Computed values

According to r2SCAN, Nb2V4Fe3N3 (C2/c) has a volume of 11.5 Å³ per atom. At the r2SCAN level, Pd5TlTe (P4/mmm) shows a volume of 17.9 Å³ per atom. According to r2SCAN, MnSn (P63/mmc) has a volume of 20.8 Å³ per atom. According to r2SCAN+U, Cs2ZnMnF6 (Fm-3m) has a volume of 15.6 Å³ per atom. According to r2SCAN+rVV10, Rb2RuBr6 (Fm-3m) has a volume of 30.6 Å³ per atom. According to r2SCAN, AgHfGeO5 (C2/c) has a volume of 13.0 Å³ per atom. At the r2SCAN level, La2Pt4CuSb3 (P-4m2) shows a volume of 21.7 Å³ per atom. According to r2SCAN, Y4Al5Si2 (P2/m) has a volume of 21.6 Å³ per atom. At the r2SCAN+rVV10 level, Na3BiPu2Te6 (C2/m) shows a volume of 32.5 Å³ per atom. At the r2SCAN level, TaRu2Zn (Fm-3m) shows a volume of 14.5 Å³ per atom. According to r2SCAN, MgRh6GeAs3 (P-6m2) has a volume of 15.1 Å³ per atom. At the r2SCAN level, YZn (Pnma) shows a volume of 23.4 Å³ per atom. In experiments on YZn (Pm-3m), the volume is 22.90 Å³/atom (diffraction). At the r2SCAN level, Ba4AgIn (P4/mmm) shows a volume of 46.5 Å³ per atom. According to r2SCAN, La3Rh8In (R3m) has a volume of 18.3 Å³ per atom. According to r2SCAN+U+rVV10, (NH4)2MnCl6 (I4/m) has a volume of 13.3 Å³ per atom. According to r2SCAN, ZrTaCo2 (Amm2) has a volume of 15.1 Å³ per atom. According to r2SCAN, Cu6GeTaS8 (P63mc) has a volume of 18.9 Å³ per atom. According to r2SCAN+U, Li2BaNpF8 (C2) has a volume of 14.1 Å³ per atom. According to r2SCAN+rVV10, La8As3NSe4 (R-3m) has a volume of 27.4 Å³ per atom. According to r2SCAN, LaNi12B6 (Cmc21) has a volume of 10.2 Å³ per atom. Experiment gives it a volume of 10.37 Å³/atom (diffraction). According to r2SCAN, AgAu6Zn6 (P6/mmm) has a volume of 16.2 Å³ per atom. According to r2SCAN+rVV10, C12H15ClN2O2S (P-1) has a volume of 9.4 Å³ per atom. At the r2SCAN+rVV10 level, PuO2(SeO3) (P21/m) shows a volume of 14.7 Å³ per atom. At the r2SCAN level, Ca2Au7Al12 (P-3) shows a volume of 18.4 Å³ per atom.